First-principles data

Crystal & Space group & System & expt. & Functional & Computed min. direct gap [eV] \\
\hline
orthorhombic perovskite barium titanium oxide & - & - & BaTiO3 (P4mm): smallest direct gap = 3.05 eV (298 K, optical absorption) & PBE & 3.004 \\
K5AgTe3 & P-62m, No. 189 & lattice parameters set to K5AgSe3 values & - & HSE06@PBE & 2.174 \\
NaNbO3 & R3m & +1.6% biaxial strain in the (0001) plane & unstrained NaNbO3 (Pbcm): smallest direct gap = 4.45 eV (295 K, spectroscopic ellipsometry) & PBE0 & 5.641 \\
SnCdO2 & P4mm, No. 99 & at a pressure of 1.5 GPa & - & PBE & 1.062 \\
wurtzite CuCl & P63mc & +1.6% uniaxial strain along [1-100] & unstrained CuCl (F-43m): band gap = 3.4 eV & r2SCAN+D3(BJ) & 1.050 \\
Rb2TlSbCl6 & Fm-3m, No. 225 & - & - & GLLB-SC & 2.248 \\
LiTaO3 & Cmcm & - & LiTaO3 (R3c): smallest direct gap = 4.9 eV (298 K) & PBE & 3.725 \\
CsRbTeI6 & F-43m, No. 216 & - & - & PBEsol & 1.504 \\
zinc-blende magnesia & - & - & MgO (Fm-3m): band gap = 7.77 eV (reflectance) & PBEsol & 3.695 \\
CsSr2AsCl2 & P-6m2, No. 187 & - & - & GW (G₀W₀@PBE) & 1.078 \\
BaSnO2 & P4mm, No. 99 & lattice parameters set to PbSnO2 values & - & PBE & 1.565 \\
Cu2InGaO4 & P-3m1 & -1% uniaxial strain along [0001] & - & PBE & 1.160 \\